Computed values

1. ordered Hf₀.₂₅Zr₀.₇₅O₂ in #71: r2SCAN+D3(BJ) average volume per atom 13 Å^3/atom
2. Ba₂MnReSb₄ in #119, ε_[110] = -0.75%, uniaxial: GGA-PBE density of states within about 0.2 eV of the Fermi energy 0.561 states/eV per atom, degree of spin polarisation around E_F -0.72 %, maximum site-projected spin moment 3.264 Bohr magnetons, E_strained − E_unstrained 0.467 meV atom⁻¹, uniaxial stress σ (positive in tension) -0.589 GPa
3. Si₃C in #156, at 1.5 GPa: GGA-PBE density of states within about 0.4 eV of the Fermi energy 0.238 states/eV per atom
4. boron nitride (BN) in #42, ε_[010] = +2%, uniaxial: vdW-DF-cx (remark: without LO-TO splitting) top zone-centre optical mode 1388 cm⁻¹; vs experiment: unstrained BN (hexagonal, AA' stacking, P63/mmc): highest zone-centre phonon = 1367 cm⁻¹ (infrared spectroscopy)
5. ordered In₀.₂Ga₀.₄Al₀.₄P in #8: DFT-LDA hole eff. mass (directional harmonic avg.) 0.271 m₀
6. CaHgI₃ in #161: PET-MAD-S 1.6 (machine-learned potential) average volume per atom 40 Å^3/atom
7. ordered Sr₀.₅Ca₀.₅TaO₃ in #38: TPSS density of states within about 0.2 eV of the Fermi energy 0.245 states/eV per atom
8. Pb₂SnTiO₆ in #25: GGA-PBEsol density 8.553 g cm⁻³, average nearest-neighbor distance 2.046 Å, lattice parameter a 3.995 Å, b lattice parameter 7.927 Å, c lattice constant 4.150 Å, mean Pb-site bond distance (CN = 12) 2.878 Å
9. Zr₃O in #182, ε_[11-20] = -1%, uniaxial: GGA-PBE density of states within about 0.2 eV of the Fermi energy 0.708 states/eV per atom, E_strained − E_unstrained 0.720 meV atom⁻¹, uniaxial stress σ (positive in tension) -1.234 GPa
10. wurtzite AlN in P63mc, at 10 GPa: MACE-MPA-0+D3(BJ) (machine-learned potential) bulk modulus B_0 231 GPa; vs experiment: AlN (wurtzite, P63mc) at ambient pressure: bulk modulus = 220 GPa
11. cubic lanthanum aluminate in #221, under biaxial strain of +2% in the (001) plane: TASK calculated lowest direct band-gap energy E_dir 4.661 eV; vs experiment: unstrained LaAlO3 (R-3c): band gap = 5.6 eV (single crystal, optical measurement)
12. Pt₃S₂Se₄ in #12, under biaxial strain of -0.8% in the (001) plane: PBE+D3(BJ) (remark: without LO-TO splitting) top zone-centre optical mode 314 cm⁻¹
13. ordered W₀.₅Mo₀.₅SeTe in #156, ε_[1-100] = -2.4%, uniaxial: PBE+D3(BJ) lattice parameter a 3.330 Å, c lattice constant 13.31 Å, density 8.875 g cm⁻³, average nearest-neighbor distance 2.582 Å, shortest Te–neighbor distance in the first coordination shell 2.693 Å, longest center-to-vertex distance in the Te coordination polyhedron 2.717 Å
14. trigonal selenium in #154: DFT-LDA (remark: doubtful) ΔE relative to Pm-3m -75.66 meV atom⁻¹
15. MgAg₂Au in #225: PET-OMAD-S (machine-learned potential) average volume per atom 17 Å^3/atom
16. ordered TaAs₀.₅P₀.₅ in #44, under biaxial strain of -3% in the (001) plane: GGA-PBE average volume per atom 16 Å^3/atom